Calculated properties

TaTi3Si2Ge2 (space group No. 47) | GGA-PBEsol (remark: doubtful: it includes the strain energy of another functional's geometry) | formation energy: -0.47 eV per atom
GeSb2Te4 (GST124) (space group No. 166), (0001) biaxial strain, ε = +2.4% | r2SCAN meta-GGA | density of states within about 0.2 eV of the Fermi level: 0.407 states/eV per atom
B2NP (space group No. 160) | GFN1-xTB (tight binding) | calculated smallest direct gap: 1.303 eV
MnAu2 intermetallic (space group No. 139) | optB88-vdW | density of states within about 0.2 eV of the Fermi level: 0.327 states/eV per atom | spin polarisation near the Fermi level: -6.73 % | largest spin moment on one atom: 4.017 μB [measured: ordered moment = 3 μB (CaC2 type, for Mn)]
cadmium mercury telluride (Cd5Hg3Te8) (space group No. 6), Pm configuration, 54% heteroatomic pairs | r2SCAN meta-GGA | formation energy: -0.42 eV per atom
moncheite (platinum ditelluride) | WC | density of states within about 0.2 eV of the Fermi level: 0.421 states/eV per atom
Sr2PbNbO6 (space group P4/mmm) | rSCAN | formation energy: -2.49 eV per atom
Pd3Ni5 (space group P2/m) | GGA-PBEsol | density of states within about 0.2 eV of the Fermi level: 1.601 states/eV per atom | spin polarisation near the Fermi level: -75.65 % | largest spin moment on one atom: 0.772 μB
InCl (indium(I) chloride), two-dimensional crystal | GGA-PBE | electron affinity: 2.45 eV
In3B3P5As (space group No. 156), uniaxially strained by +2% along [0001] | MACE-MPA-0 (machine-learned potential) | energy relative to the unstrained cell: 2.750 meV/atom | uniaxial stress, positive in tension: 2.244 GPa
CdCo3Mn4O12 (space group Im-3) | r2SCAN meta-GGA | net magnetic moment: 1.05 μB per atom
GaB5N4P2 (space group No. 38), at 3 gigapascals | HSE06@PBE | calculated band gap: 1.16 eV
AlGaSe2Te (space group No. 160) | vdW-DF-C09 | density of states within about 0.2 eV of the Fermi level: 0.244 states/eV per atom
SnCdSSe, two-dimensional crystal | DFT-LDA | electron affinity: 4.00 eV
silver nickel oxide (Ag2NiO2) (space group No. 166) | RPBE | volume: 12.9 Å³ per atom [measured: volume = 11.82 Å³/atom (diffraction)]
FeOCl-type titanium nitride bromide, (001) biaxial strain, ε = -1.5% | PET-OMAD-S+D3(BJ) (machine-learned potential) | energy relative to the unstrained cell: 5.615 meV/atom | mean in-plane stress, positive in tension: -3.597 GPa